Simulation summary

When ScBi$_3$Se$_4$Te$_2$ in Cm, No. 8 is calculated with rev-vdW-DF2, the atomic volume is 29.9 Å^3/atom.
When Tl2PBi in I-42d is calculated with DFT-PBEsol, the atomic volume is 32.8 Å^3/atom.
We ran HSE06+D3 on CS$_2$ in Cmce, No. 64 and found that its atomic volume is 29.5 Å^3/atom.
We ran DFT (r2SCAN) on Ta$_4$VPd in Amm2, No. 38 (+3% uniaxial strain along [100]) and found that its atomic volume is 16.8 Å^3/atom.
We ran optB88-vdW on rutile MgF$_2$ in P4$_2$/mnm, No. 136 (-1% biaxial strain in the (001) plane) and found that its atomic volume is 11.1 Å^3/atom. As measured, unstrained MgF2 (P42/mnm) has a volume of 10.88 Å³/atom (diffraction).
We ran PET-OMat-S (machine-learned potential) on CuScSnSe$_4$ in Imma, No. 74 and found that its atomic volume is 24.3 Å^3/atom.
We ran OFR2 on Ti in Cccm and found that its atomic volume is 16.9 Å^3/atom. When Ti (P63/mmc) is measured, the volume is 17.64 Å³/atom (diffraction).
We ran DFT-PBEsol on VW4Ge3 in I4/mcm (-1.5% biaxial strain in the (001) plane) and found that its atomic volume is 14.3 Å^3/atom.
We ran MACE-MPA-0 (machine-learned potential) on KRbU$_2$O$_6$ in Fm$\bar{3}$m, No. 225 (+2% uniaxial strain along [111]) and found that its atomic volume is 16.6 Å^3/atom.
When In$_2$B$_2$P$_3$As in P3m1, No. 156 is calculated with DFT (LDA), the atomic volume is 16.6 Å^3/atom.
We ran BEEF-vdW on HP1-SiS2 in P21/c (-2.4% uniaxial strain along [001]) and found that its atomic volume is 25.0 Å^3/atom. In the lab, unstrained SiS2 (I-42d) shows a volume of 21.34 Å³/atom (diffraction).
We ran PET-OMat-S+D3(BJ) (machine-learned potential) on P$_2$S$_2$Se in R$\bar{3}$m, No. 166 and found that its atomic volume is 18.4 Å^3/atom.
We ran HSE12s on GdLa$_2$O$_4$Cl in P4/mmm, No. 123 and found that its atomic volume is 18.6 Å^3/atom.
We ran hybrid DFT (HSE06) on Pb3Zn2S5 in I4/mmm and found that its atomic volume is 23.3 Å^3/atom.
We ran DFT (r2SCAN) on LaIr$_2$Ga$_2$ in P4/nmm, No. 129 and found that its atomic volume is 18.9 Å^3/atom.
We ran DFT (r2SCAN) on Sn$_2$C in Fm$\bar{3}$m, No. 225 and found that its atomic volume is 21.0 Å^3/atom.
When Pd$_6$In$_2$SnSb in P$\bar{6}$m2, No. 187 is calculated with DFT-PBEsol, the atomic volume is 18.4 Å^3/atom.
We ran rVV10 on C8H8O2Te2 in P-1 (at 1.5 GPa) and found that its atomic volume is 10.5 Å^3/atom.
We ran DFT (r2SCAN) on Ti$_2$Rh$_8$Zn$_3$InGa$_2$ in I4/mmm, No. 139 and found that its atomic volume is 14.0 Å^3/atom.
We ran DFT-PBEsol on MgIn2Te4 in I422 (at 4 GPa) and found that its atomic volume is 28.1 Å^3/atom.
When Hf3VO8 in P-4m2 is calculated with DFT-PBEsol, the atomic volume is 10.5 Å^3/atom.
We ran hybrid DFT (HSE06) on Cs2AuRhF6 in Fm-3m and found that its atomic volume is 18.1 Å^3/atom.
When TiRu$_4$Al$_3$ in P4/mmm, No. 123 is calculated with PET-OMat-S (machine-learned potential), the atomic volume is 13.9 Å^3/atom.
We ran DFT (r2SCAN) on LuCo5 in P6/mmm and found that its atomic volume is 13.4 Å^3/atom.